Within rev-vdW-DF2, VPt3Se6Te2 (P3m1) (-1% uniaxial strain along [11-20]) is found to have a volume of 21.8 Å3/atom.
Within GFN1-xTB (tight binding), B4P3As (I-42m) (-3% uniaxial strain parallel to [001]) is found to have a volume of 12.1 Å3/atom.
Lu6TeO12 (R-3) was studied in r2SCAN, where its volume equals 12.9 Å3/atom.
In experiments on FePt (P4/mmm), the volume is 13.70 Å³/atom (diffraction). iron platinum (FePt) (Pm-3m) was studied in PBEsol (remark: not the ground state), where its volume equals 13.8 Å3/atom.
C15b MgYNi4 (-1% uniaxial strain parallel to [110]) was studied in r2SCAN, where its volume equals 13.9 Å3/atom.
Experimentally, MgO (Fm-3m) has a volume of 9.34 Å³/atom (296 K, diffraction). Within PET-OMat-S+D3(BJ) (machine-learned potential), wurtzite magnesia is found to have a volume of 11.9 Å3/atom.
the Li-Pd-Ga-Al compound Li3PdGa2Al3 (P-62m) was studied in HSE06, where its volume equals 15.4 Å3/atom.
SrGeSb2O8 (C2/m) was studied in r2SCAN, where its volume equals 14.3 Å3/atom.
Within r2SCAN, SiSn (P63mc) is found to have a volume of 27.2 Å3/atom.
CoPt3Ni4 (Imm2) (-1% biaxial strain in the (100) plane) was studied in EAM (force field), where its volume equals 12.0 Å3/atom.
Hf6SnBi2 (P-62m) (-3% uniaxial strain along [0001]) was studied in r2SCAN, where its volume equals 22.5 Å3/atom.
Within r2SCAN, ordered Nb0.75Ta0.25Mo (P4/mmm) is found to have a volume of 16.7 Å3/atom.
LaYFe2CSi2 (Cm) (-1.2% uniaxial strain parallel to [010]) was studied in r2SCAN, where its volume equals 16.5 Å3/atom.
Within MS2, CuAlSnSe4 (Imma) is found to have a volume of 22.0 Å3/atom.
La4HF3Cl8 (Imm2) (P = 0.5 GPa) was studied in r2SCAN+D3(BJ), where its volume equals 23.3 Å3/atom.
Zr2B3 (zirconium boride) (Cmcm) (+2% uniaxial strain parallel to [001]) was studied in HSE06, where its volume equals 11.6 Å3/atom.